Computed values

compound & space group & system & theory & remark & magnetic moment [μB/atom] & observed \\
\hline
CaCo2As2 & I4/mmm & on the lattice of YCo2As2 & DFT-PBEsol & - & 0.24 & - \\
CrPtAl & P6$_3$/mmc & - & vdW-DF-cx & not the ground state & 1.07 & - \\
FeBi$_2$PbO$_6$ & R3 & R3 chemical order, 100% hetero-pairs & DFT-PBEsol & - & 0.40 & - \\
NpCo$_2$Ge$_2$ & I4/mmm & - & TASK & - & 0.94 & - \\
Cr2FePt9 & P4/mmm & - & DFT (LDA) & - & 0.81 & - \\
Fe$_2$Ir & Cmcm & - & N12 & not the ground state & 0.00 & - \\
Ba$_5$Cr$_2$V$_3$O$_{14}$ & P1 & - & DFT-r2SCAN & - & 0.21 & - \\
Fe10SnPb & C2/m & - & DFT-r2SCAN & - & 2.21 & - \\
MnTiMoCo & P4mm & - & DFT-PBEsol & - & 0.63 & - \\
Fe$_4$CoPd$_2$Ni & P4/mmm & - & AM05 & - & 1.68 & - \\
HfFe$_2$O & Cmmm & uud state & HLE17 & - & 0.41 & - \\
CrGaB$_2$O$_6$ & R$\bar{3}$ & - & WC & - & 0.30 & - \\
TaFe$_6$Cd & P4/mmm & at the lattice parameters of TaFe$_6$Ga & WC & - & 1.46 & - \\
RbNaIrF$_6$ & P312 & - & HISS & - & 0.11 & - \\
Mo$_2$Ir$_3$Co$_3$ & Pm & ε_[100] = +1%, uniaxial & DFT-PBEsol & - & 0.13 & - \\
stannite Cu$_2$MnSnS$_4$ & - & ε_[001] = -0.5%, uniaxial & DFT (LDA) & - & 0.59 & unstrained Cu2MnSnS4 (I-42m): saturation moment per atom 0.5875 μB (in a saturating field, 1.4 K, vibrating-sample magnetometry) \\
PtNiPb$_2$O$_6$ & R3 & - & DFT-HSE06 & - & 0.20 & - \\
FeSeSN$_3$Cl$_2$ & P$\bar{1}$ & - & LAK & - & 0.38 & - \\
Co$_4$Ni$_3$Pd & P$\bar{6}$m2 & - & DFT (LDA) & - & 1.12 & - \\
LaFe4Al8 & I4/mmm & -2.25% biaxial strain in the (001) plane, other dimensions held & AM05 & - & 0.41 & - \\
HfZrVSe$_6$ & R3 & at the lattice parameters of HfZrVS$_6$ & HSE06+D3(BJ) & - & 0.16 & - \\
YInRu$_2$O$_7$ & Imma & - & r2SCAN+rVV10 & not the ground state & 0.36 & - \\
Rh3Pt2Ni & P3m1 & - & DFT-HSE06 & not the ground state & 1.05 & - \\
Co$_2$PtPd & P4/mmm & ferromagnetically ordered & DFT-HSE06 & - & 1.24 & - \\
Ta$_2$CrTe$_6$ & C2/m & - & rMS-RPBEl & - & 0.34 & - \\
C$_7$H$_7$Cl$_2$CuN$_7$ & P$\bar{1}$ & under an applied pressure of 3 GPa & DD-r2SCANH & - & 0.04 & - \\
Rh$_4$NiCu$_5$ & P3m1 & under biaxial strain of +1% in the (0001) plane, other dimensions fixed & DFT-r2SCAN & - & 0.15 & - \\
EuSi$_2$ & I4$_1$/amd & - & DFT-PBEsol & - & 2.28 & - \\
CaMn$_2$C$_2$ & Fddd & magnetic moments reversed on every other (010) plane & v2-sregTM & - & 0.00 & - \\
CoPtBr$_6$ & C2/m & magnetic moments reversed on every other (010) plane & B1WC & - & 0.00 & - \\
CoCu$_5$Pd$_3$ & Imm2 & under an applied pressure of 20 GPa & DFT-PBEsol & - & 0.22 & - \\
Fe6O & P-31m & - & DFT-r2SCAN & - & 2.48 & - \\